LiScTiO4 (Imma) by r2SCAN+U → magnetic moment 0.00 μB/atom
orthorhombic BiBr2Cl (Imma) by PBE → volume 50.9 Å³/atom
hexagonal LuPt2Al (P63/mmc) by r2SCAN → ΔH_f -1.27 eV per atom
orthorhombic lithium cyanide (Pmmn) by HSE06 → calculated bandgap energy 5.82 eV
hexagonal TiReB4 (P63mc) by PBE → ΔH_f -0.49 eV per atom
tetragonal Cs2NaTeBr6 (I4/mmm) by r2SCAN+rVV10 → volume 36.6 Å³/atom
tetragonal TlMoF4 (P4/mmm) by r2SCAN+U → mass per unit volume 5.61 g/cc
LiB3O5 (C2) by DD-r2SCANH → E_g^dir − E_g (DD-r2SCANH) 0.15 eV
monoclinic KCuBr3 (P21/c) by r2SCAN+rVV10 → mass per unit volume 4.18 g/cc, signed distance to the hull of all other phases (positive above) -6 meV per atom, cohesive energy 2.95 eV per atom
monoclinic Cr5Te8 (P2/m) by r2SCAN → maximum magnetic moment on an individual atom 3.53 μB, magnetic polarization J 0.50 T, abs(P(E_F)) 49 %, FM stabilisation energy against the most favourable competing order 39 meV per magnetic atom [measured: CrTe1.6 (alloy, C2/m): saturation moment per atom 0.9231 μB (saturation magnetization)]
tetragonal Os2ReO6 (P42/mnm) by r2SCAN → magnetic moment 0.00 μB/atom
orthorhombic cobalt oxyfluoride (Pca21) by r2SCAN+rVV10 → mass per unit volume 5.13 g/cc, signed distance to the hull of all other phases (positive above) 52 meV per atom, cohesive energy 4.60 eV per atom